Calculated properties

Q: What does MS1 give for BMg3N3 in P4/mmm (uniaxially strained by +2.4% along [110])?
A: The calculated Eg is 0.58 eV.

Q: What does r2SCAN give for HgOTe3Zn3 in R3m?
A: The calculated Eg is 0.00 eV.

Q: What does HSEsol give for Cl4InNaRb2 in P2/m?
A: The calculated Eg is 3.68 eV.

Task: estimate the PBEsol+DMFT result for O6Pt2Ti in P-31m.
Answer: calculated Eg 1.47 eV

In experiments on unstrained ZnTiO3 (R-3), the band gap is 3.06 eV.
Task: estimate the HSE06 result for ilmenite-type ZnTiO3 in R-3 (+2.4% biaxial strain in the (0001) plane, other dimensions held).
Answer: calculated Eg 4.70 eV

Q: What does PBEsol+SOC give for Co2Ge2TaTi in P4mm (in the unit cell of TiTaV2Ge2)?
A: The calculated Eg is 0.00 eV.

Task: estimate the HSE06 result for AlAs3Ga4N2 in C2.
Answer: calculated Eg 1.26 eV

Q: What does HISS give for CoCu2Se4Si in I-42m (remark: not the ground state)?
A: The calculated Eg is 2.12 eV.

Task: estimate the r²SCAN+SOC result for Hf2IrMg in Fm-3m.
Answer: calculated Eg 0.00 eV

Q: What does HSE12s+SOC give for AlSiTa in Fdd2?
A: The calculated Eg is 0.00 eV.

Q: What does TASK give for ordered Sc0.75Al0.25N in Pm-3m (under 4 GPa pressure) (remark: doubtful: the differences between the cells may be largely numerical noise or rounding)?
A: The calculated Eg is 1.21 eV.

Experimentally, unstrained TeZn (F-43m) has a band gap of 2.26 eV.
Q: What does GW (G0W0 from r²SCAN) give for TeZn in P6422 (uniaxially strained by -0.8% along [1-100])?
A: The calculated Eg is 1.44 eV.

As measured, unstrained MgTe (F-43m) has a band gap of 3.5 eV (quoted in the Experimental column of Table 1).
Q: What does HSE12 give for B3 MgTe (uniaxially strained by -1% along [001])?
A: The calculated Eg is 3.50 eV.

Task: estimate the B3PW91 result for In5GaSb6 in P-4m2 (remark: doubtful: the run may have ended in a false, metastable or unconverged electronic or spin state).
Answer: calculated Eg 0.24 eV

Task: estimate the r2SCAN result for BeCd3SeTe3 in R3m.
Answer: calculated Eg 0.94 eV

Task: estimate the r²SCAN+SOC result for Br6CsIn2Y in R3 (in the unit cell of CsLaIn2Br6).
Answer: calculated Eg 3.49 eV